AgCu4In intermetallic (#187) by PBEsol => volume 14 Å³ per atom
indium gallium selenide (InGaSe2), atomically thin sheet by r²SCAN+rVV10 (remark: doubtful) => electron affinity 4.2 eV
Ge1 Si1 (#166) by r²SCAN => shear modulus (Hill average) 62.67 GPa, Young's modulus (Hill average) 150.8 GPa, elastic constant C11 176.0 GPa, elastic constant C12 43.77 GPa, elastic constant C13 34.03 GPa
fluorite-type cobalt disilicide (#225), +1.6% equibiaxial strain in (001) by vdW-DF2 (remark: without LO-TO splitting) => highest zone-center phonon 295 cm⁻¹
MgLuIn3Al3 (P-4m2) by PBEsol => density of states within about 0.2 eV of the Fermi level 0.428 states/eV per atom
Re2SSe3, sheet by LDA (VWN) (remark: doubtful: the cells may differ in a second way, such as a distortion that only some of them made, so their differences needn't come from the stated change) => density of states within about 0.2 eV of the Fermi level 0.268 states/eV per atom
hafnium zirconium selenide (Hf3ZrSe8) (#25) by PBEsol (remark: doubtful: the gap is so narrow that the bands may be crossed or inverted) => calculated band gap 0.1 eV
scandium tantalate (#36), -0.8% equibiaxial strain in (100) by PBE => volume 13 Å³ per atom
copper iron selenide (CuFe5Se6) (#164), -1% [11-20] uniaxial strain by SevenNet-l3i5 (machine-learned potential) => energy relative to the unstrained cell 0.275 meV/atom, uniaxial stress, positive in tension -0.569 GPa
germanium selenide, atomically thin sheet by HSE06 => calculated band gap 1.3 eV
Zr2Ti3N5 (R-3m) by PBEsol => lattice constant a 3.082 Å, lattice constant c 37.63 Å, density 6.377 g/cm³, mean distance to the nearest neighbour 2.156 Å, shortest distance from Ti to its first shell of neighbours 2.135 Å, longest distance from Ti to its first shell of neighbours 2.136 Å
Co2PtNi intermetallic (#12), +1.2% equibiaxial strain in (001) by PBEsol => volume 12 Å³ per atom
Pb3Ta2O8 (C2) by PBEsol => hole mass (harmonic mean over directions) 1.259 m_e
Cl1 O4 Rb1 (#216) by PBE => static dielectric constant 7
Ti4ZnSnN2 (P-6m2), +0.5% biaxial strain in the (0001) plane by PBE => density of states within about 0.2 eV of the Fermi level 0.559 states/eV per atom
C5 Si4 Sn1 (#156), +1.5% equibiaxial strain in (11-20) by PBE => lowest optical phonon at the zone centre (negative if imaginary) 102.0 cm⁻¹
cubic perovskite potassium manganese fluoride by PBEsol (remark: not the ground state) => volume 15 Å³ per atom; vs measured: volume 14.65 Å³/atom (293 K, diffraction)
TiAlO3 (R3c) by PBE (remark: doubtful: it includes the strain energy of another functional's geometry) => formation energy -3.0 eV per atom
Hf2 O8 Si1 Ti1 (#119) by HSE03 => calculated band gap 5.3 eV
calcium strontium oxide (CaSrO4) (#12) by MACE-MPA-0+D3(BJ) (machine-learned potential) => bulk modulus 91 GPa
tin silicide (SnSi3) (#6) by rev-vdW-DF2 => volume 24 Å³ per atom
tin lead oxide (SnPbO2) (#99), -1.5% equibiaxial strain in (001) by HSE06 => calculated smallest direct gap 2.441 eV
copper aluminum iodide (CuAlI4), atomically thin sheet, both in-plane lattice constants changed by -0.5% by GLLB-SC => electron effective mass 0.54 electron masses
WCu intermetallic (#221) by MACE-MPA-0 (machine-learned potential) (remark: without LO-TO splitting) => highest zone-center phonon 206 cm⁻¹